Benchmark for 2H-BaNiO3 (P63/mmc)

Volume. Calculations give 13.11 Å³/atom with optB86b-vdW, 13.34 Å³/atom with MACE-MPA-0+D3(BJ) (machine-learned potential), 13.61 Å³/atom with DFT (PBE), 13.04 Å³/atom with WC, 12.46 Å³/atom with DFT-LDA, 13.62 Å³/atom with PBE+U, 13.18 Å³/atom with HSE06 hybrid DFT, 12.99 Å³/atom with PET-OMAD-S (machine-learned potential), 13.21 Å³/atom with r2SCAN meta-GGA, 12.91 Å³/atom with DFT (PBEsol), 13.21 Å³/atom with r2SCAN+U, 13.21 Å³/atom with the RPA on the volume (on r2SCAN's orbitals), 13.62 Å³/atom with PET-OMat-S (machine-learned potential) and 12.93 Å³/atom with OFR2. In the lab it is 13.20 Å³/atom (diffraction).

Lattice constant c. Calculations give 4.775 Å with HSE06 hybrid DFT, 4.778 Å with DFT (PBEsol) and 4.779 Å with r2SCAN meta-GGA. In the lab it is 4.832 Å (hexagonal BaNiO3 type, hexagonal indexing of powder pattern uncertain), 4.804 Å (hexagonal, powder X-ray diffraction) and 4.811 Å (2H-BaNiO3 type).

Lattice constant a. Calculations give 5.645 Å with HSE06 hybrid DFT, 5.585 Å with DFT (PBEsol) and 5.649 Å with r2SCAN meta-GGA. Experiment gives 5.635 Å (hexagonal, powder X-ray diffraction), 5.631 Å (hexagonal) and 5.629 Å (2H-BaNiO3 type).